DFT results

Crystal & Symmetry & System & Method & Remark & Result & observed \\
\hline
rhombohedral TiSiC₂ & #160 & - & DFT-r2SCAN & - & K_0 190 GPa & - \\
Fr2KBiH2F4 & I4/mmm & - & DFT-HSE06 & - & frequency of the lowest Γ-point optical mode (negative values denote imaginary frequencies) -43.67 cm-1 & - \\
hexagonal GaZr₄GeC₂ & #187 & - & HSE03 & - & mean atomic volume 17 Å³/atom & - \\
tetragonal Sn₄Sc₇Zr & #121 & - & SOGGA & - & N(E) within ~0.4 eV of E_F 0.897 states/eV per atom & - \\
orthorhombic ordered NaMg₀.₅Zn₀.₅Sb₀.₇₅As₀.₂₅ & #42 & - & AM05 & - & hole effective mass (harmonic mean over directions) 0.161 m_0 & - \\
trigonal W₂InRbO₈ & #164 & - & DFT-r2SCAN & - & theoretical smallest direct gap 5.256 eV & - \\
tetragonal Zn₃SSe₂ & #119 & +2.4% (001) biaxial strain, out-of-plane dimension fixed & PET-MAD-S 1.6+D3(BJ) (machine-learned potential) & - & E_strain 10.79 meV/atom; mean in-plane stress σ_∥ (positive = tensile) 3.219 GPa & - \\
orthorhombic TlKGeCl₅Br & #44 & - & DFT-r2SCAN & doubtful & hole effective mass (harmonic mean over directions) 1.247 m_0 & - \\
orthorhombic Ir₅Ta & #65 & +0.75% equibiaxial strain in (001) & DFT-r2SCAN & without LO-TO splitting & highest optical phonon frequency at Γ 203 cm-1 & - \\
orthorhombic Ga₂BiLaO₆ & #44 & - & DFT-r2SCAN & - & E_form -2.3 eV per atom & - \\
HfZrPdZn & P4mm & - & optB88-vdW & - & theoretical E_gap 0.0 eV & - \\
triclinic KSeO₄ & #2 & - & DFT-r2SCAN & - & theoretical E_gap 4.2 eV & - \\
Ni6Ga4AlIn & I4/mmm & - & DFT-PBEsol & - & frequency of the lowest Γ-point optical mode (negative values denote imaginary frequencies) 60.23 cm-1 & - \\
trigonal GaTaMnC & #164 & - & MACE-MPA-0 (machine-learned potential) & - & frequency of the lowest Γ-point optical mode (negative values denote imaginary frequencies) 68.28 cm-1 & - \\
monoclinic Cu₃ScY₂O₆ & #12 & - & DFT-HSE06 & - & maximum zone-centre vibrational frequency of the computational cell 683.8 cm-1; enthalpy of mixing ΔH_mix from the R3̄m end members ScCuO₂ and YCuO₂ 11.87 meV/atom & - \\
InAl2N3 & I-4m2 & +1% biaxial strain in the (001) plane, other dimensions held & DFT-PBEsol & without LO-TO splitting & highest optical phonon frequency at Γ 696 cm-1 & - \\
cubic AlIrOsTi & #216 & - & PET-OMAD-S+D3(BJ) (machine-learned potential) & - & mean atomic volume 13 Å³/atom & - \\
tetragonal Al₆Pt₄RhRu & #139 & - & DFT-PBEsol & - & N(E) within ~0.4 eV of E_F 0.286 states/eV per atom; Hill-averaged shear modulus G_H 72.40 GPa; E_VRH 193.0 GPa; maximum zone-centre vibrational frequency of the computational cell 372.4 cm-1; Poisson's ratio (Voigt–Reuss–Hill average) 0.333; polycrystalline P-wave velocity 5.042 km/s & - \\
clausthalite (lead selenide) & - & - & DFT-HSE06 & - & mean atomic volume 29 Å³/atom & volume = 28.71 Å³/atom (diffraction) \\
tetragonal ZrSc₂Zn₂ & #139 & at the lattice parameters of Mg₂Sc₂Zr & r²SCAN+SOC & - & N(E) within ~0.2 eV of E_F 0.885 states/eV per atom & - \\
cubic RuCa₂H₆ & #225 & at the lattice parameters of Sr₂RuH₆ & DFT-HSE06 & - & theoretical E_gap 3.6 eV & - \\
cubic Co₂W & #227 & - & PBEsol+SOC & - & total magnetic moment per atom 0.3 Bohr magnetons per atom & - \\
orthorhombic SnAl₅Fe₄Mn₂ & #44 & - & PBEsol+DMFT & - & largest screened d-shell local moment in the paramagnetic phase 2.573 μ_B; maximum instantaneous local moment of a d shell 2.979 μ_B & - \\
tetragonal BiTi₂Hf₂Sb & #107 & - & PBEsol+DMFT & - & theoretical E_gap 0.0 eV & - \\